Calculated properties

zinc-blende ZnO, (111) plane strained biaxially by +1% by GW (G0W0 from PBE) → calculated smallest direct gap 1.601 eV; vs experimental value: unstrained ZnO (zinc blende, F-43m): band gap 3.27 eV
trigonal ordered Zn0.5Mg0.5Se0.5Te0.5 (P3m1) by GGA-PBE → calculated smallest direct gap 0.472 eV
tetragonal ordered Ti0.75Zr0.25O2 (P-4m2), same cell size and shape as Hf3ZrO8 by GGA-PBEsol → calculated smallest direct gap 2.146 eV
cubic strontium titanate (Pm-3m), +2% axial strain along [001] at fixed cross-section by vdW-DF → calculated smallest direct gap 2.148 eV; vs experimental value: unstrained SrTiO3 (cubic perovskite, Pm-3m): smallest direct gap 3.75 eV (Γ-Γ)
tetragonal lithium niobate (LiNbO3) (P4/mbm) by LDA → calculated smallest direct gap 1.933 eV; vs experimental value: LiNbO3 (R3c): smallest direct gap 4.12 eV (optical absorption)
hexagonal SnIn2ZnO6 (P-6m2), at p = 15 GPa by HSE → calculated smallest direct gap 0.374 eV
PbCl2, sheet, +1% uniaxial strain along a shortest lattice vector by HSE → calculated smallest direct gap 4.747 eV
m-lithium zirconate by HSE06@PBE → calculated smallest direct gap 5.836 eV; vs experimental value: smallest direct gap 5.5 eV (powder, UV-vis diffuse reflectance)
monoclinic ordered Si0.5Ge2.5N4 (Pm) by TPSS → calculated smallest direct gap 2.496 eV
Janus SnSSe, +1% biaxial strain in (0001), no Poisson relaxation by GW (G0W0 from PBE) → calculated smallest direct gap 1.606 eV
trigonal ordered Ga0.5Al1.5BN3 (P3m1) by HSE06@PBE → calculated smallest direct gap 4.879 eV
YNbO4 (P2/c), started as P2/c by mBJ → calculated smallest direct gap 4.430 eV; vs experimental value: YNbO4 (C2/c): band gap 4.1 eV
Ca2MgZn3O6 (R3) by HSE06@PBE → calculated smallest direct gap 3.328 eV
wurtzite aluminum antimonide by WC → calculated smallest direct gap 0.950 eV; vs experimental value: AlSb (zincblende, F-43m): smallest direct gap 2.22 eV (298 K, electroreflectance)
trigonal PtSn3S8 (P-3m1), same cell size and shape as Sn3PtSe8 by HSEsol → calculated smallest direct gap 1.272 eV
HfTi3O8 (C2/m) by GGA-PBEsol → calculated smallest direct gap 1.937 eV
orthorhombic ordered Ge0.5Si0.5O2 (Cmmm) by GW (G0W0 from PBE) → calculated smallest direct gap 5.566 eV
trigonal ordered Si0.25Ge0.75 (P3m1), +1.5% biaxial strain in (0001), no Poisson relaxation by GFN1-xTB (tight binding) → calculated smallest direct gap 0.432 eV
PbBrI, two-dimensional crystal by HSE06@PBE → calculated smallest direct gap 3.802 eV
cubic strontium fluoride (Fm-3m) by B3LYP → calculated smallest direct gap 9.444 eV
Si3Ge2Sn (Imm2), +1.2% biaxial strain in the (001) plane by GGA-PBE (remark: doubtful: the gap is so narrow that the bands may be crossed or inverted) → calculated smallest direct gap 0.083 eV
rhombohedral WSSe (R3m), at p = 1 GPa by PBE+D3(BJ) → calculated smallest direct gap 1.823 eV; vs experimental value: WSSe (alloy, P63/mmc): optical gap 1.77 eV (1 layer, micro-photoluminescence peak)
tetragonal ordered Ba0.5Ca0.5HfO3 (P4/mmm), at p = 3 GPa by HSE06@PBE → calculated smallest direct gap 5.498 eV
orthorhombic rubidium lead iodide (RbPbI3) (Cmcm) by HSE → calculated smallest direct gap 3.085 eV
wurtzite GaAs (P63mc) by GW (G0W0 from PBE) → calculated smallest direct gap 0.933 eV; vs experimental value: GaAs (cubic, F-43m): band gap 1.35 eV
indium nitride (InN), (0001) plane strained biaxially by +3% by HSEsol (remark: doubtful: the step to a band edge, which was taken from another method's bands, may not hold here) → calculated smallest direct gap 0.435 eV; vs experimental value: unstrained InN (wurtzite, P63mc): band gap 0.67 eV (300 K)
SnZrS4, two-dimensional crystal, +2.4% in-plane uniaxial strain perpendicular to the shortest lattice vector, other dimensions fixed by r²SCAN → calculated smallest direct gap 1.185 eV
wurtzite CdS (P63mc), +1% biaxial strain in the (0001) plane by HSE06@PBE → calculated smallest direct gap 2.103 eV; vs experimental value: unstrained CdS (wurtzite, P63mc): band gap 2.42 eV (at Γ)
monoclinic SnSi5 (C2/m), (100) plane strained biaxially by +3% by GGA-PBE → calculated smallest direct gap 0.409 eV
zinc telluride (ZnTe), (111) plane strained biaxially by +2% by GW (G0W0 from PBE) → calculated smallest direct gap 1.668 eV; vs experimental value: unstrained ZnTe (F-43m): band gap 2.26 eV
fluorite-type MgF2 (Fm-3m) by GW (G0W0 from PBE) → calculated smallest direct gap 11.17 eV; vs experimental value: MgF2 (P42/mnm): band gap 12.4 eV (reflectance)
pre-perovskite PbTiO3 (I4/m) by LDA → calculated smallest direct gap 2.327 eV